Calculated properties

When CdZn5S6 (space group P3m1) is calculated with PBEsol, the hole eff. mass (directional harmonic avg.) is 0.539 m_e. When thallium(I) bromide (space group Pm3̄m) (constrained to the TlCl lattice) is calculated with PBEsol, the hole eff. mass (directional harmonic avg.) is 0.221 m_e. As measured, unstrained TlBr (cubic, Pm-3m) has a hole mass of 0.7 m_e (polaron). We ran WC on titanium orthosilicate (space group P2) (remark: doubtful) and found that its hole eff. mass (directional harmonic avg.) is 2.157 m_e. When BaLaLiO₆Te (space group F4̄3m) (at p = 8 GPa) is calculated with PBE (remark: doubtful), the hole eff. mass (directional harmonic avg.) is 1.209 m_e. When 8H-SiC (space group P63mc) is calculated with GFN1-xTB (tight binding), the hole eff. mass (directional harmonic avg.) is 0.891 m_e. As measured, SiC (6H, P63mc) has a hole mass of 1 m_e (p-type, Hall measurements). We ran r2SCAN on HfSiO4 (space group R-3m) (remark: doubtful) and found that its hole eff. mass (directional harmonic avg.) is 1.941 m_e. When SnGe2N4 (space group Imma) is calculated with PBE, the hole eff. mass (directional harmonic avg.) is 0.726 m_e. When HfO₈Ti₃ (space group Cm) (-2.4% isotropic strain within the (001) plane) is calculated with PBEsol, the hole eff. mass (directional harmonic avg.) is 3.056 m_e and the half-trace of the in-plane stress tensor (compression negative) is -8.564 GPa. We ran LDA on HfGeO4 (space group Pnc2) (remark: doubtful: it relaxed to a cell whose proportions differ from the given one's by over 8%) and found that its hole eff. mass (directional harmonic avg.) is 2.380 m_e. We ran PBE on C₂GaNb (space group P6₃mc) (remark: doubtful: the gap is so narrow that the bands may be inverted) and found that its hole eff. mass (directional harmonic avg.) is 0.762 m_e. When NbO₆Pb₂Sc (space group Pmm2) (-4.5% (010) biaxial strain, out-of-plane dimension fixed) is calculated with PBE, the hole eff. mass (directional harmonic avg.) is 0.459 m_e, the E_strained − E_unstrained is 43.96 meV atom⁻¹ and the half-trace of the in-plane stress tensor (compression negative) is -12.34 GPa. We ran PBEsol on calcium sulfate (space group Cmcm) (remark: doubtful) and found that its hole eff. mass (directional harmonic avg.) is 2.551 m_e. When Mg4SSe2Te (space group Pmm2) is calculated with PW91 (remark: doubtful), the hole eff. mass (directional harmonic avg.) is 0.713 m_e. When GeO₄Ti (space group P312) (+1% isotropic strain within the (0001) plane) is calculated with AM05 (remark: doubtful), the hole eff. mass (directional harmonic avg.) is 2.371 m_e. When Al₂N₄NbO₂Ta (space group P1) ([100] axis strained by -2.4%, remaining dimensions unchanged) is calculated with PBE (remark: doubtful), the hole eff. mass (directional harmonic avg.) is 2.223 m_e. When Ba₂O₆SnTi (space group P4mm) (+1% isotropic strain within the (001) plane) is calculated with PBE (remark: doubtful), the hole eff. mass (directional harmonic avg.) is 1.126 m_e. We ran r2SCAN on HfO₆Sr₂Zr (space group I4/m) (remark: doubtful) and found that its hole eff. mass (directional harmonic avg.) is 2.215 m_e. When O₆Pb₂SbSc (space group Imm2) is calculated with GLLB-SC, the hole eff. mass (directional harmonic avg.) is 0.845 m_e. We ran optB88-vdW on Mo4S5Se3 (space group P3m1) (-2.4% biaxial strain in the (0001) plane) and found that its hole eff. mass (directional harmonic avg.) is 1.281 m_e. When 3R-MoS2 (space group R3m) (+2.4% uniaxial strain along [11-20]) is calculated with non-SCC DFTB+LJ (tight binding), the hole eff. mass (directional harmonic avg.) is 0.609 m_e. When unstrained MoS2 (2H, P63/mmc) is measured, the hole mass is 0.8 m_e (in the basal plane, 20 K, ARPES). When InAl3N4 (space group P3m1) (+1% biaxial strain in the (0001) plane) is calculated with PBEsol, the hole eff. mass (directional harmonic avg.) is 0.797 m_e, the E_strained − E_unstrained is 2.514 meV atom⁻¹ and the half-trace of the in-plane stress tensor (compression negative) is 3.548 GPa. We ran PBE on Li₂NbO₆Sb (space group P4/m) (remark: doubtful) and found that its hole eff. mass (directional harmonic avg.) is 1.631 m_e. When S₂SeSn₄Te (space group Pm) (+2.4% isotropic strain within the (001) plane) is calculated with LDA, the hole eff. mass (directional harmonic avg.) is 1.113 m_e. We ran AM05 on InN₃ScY (space group P3m1) (remark: doubtful) and found that its hole eff. mass (directional harmonic avg.) is 0.425 m_e.